When KMgLaH6 (P3m1) is calculated with MACE-MPA-0 (machine-learned potential), the formation energy is -0.41 eV per atom.
Measurements on BeTe (F-43m) find a highest zone-centre phonon of 461 cm⁻¹ (film, Raman scattering). We ran GGA-PBE on wurtzite BeTe (remark: without LO-TO splitting) and found that its maximum zone-center phonon frequency (no LO-TO splitting) is 494 cm⁻¹.
When InGa2AlO6 (R3) is calculated with GGA-PBE, the computed energy band gap is 2.70 eV.
We ran revPBE on SiGe (Imm2) and found that its formation energy is 0.03 eV per atom.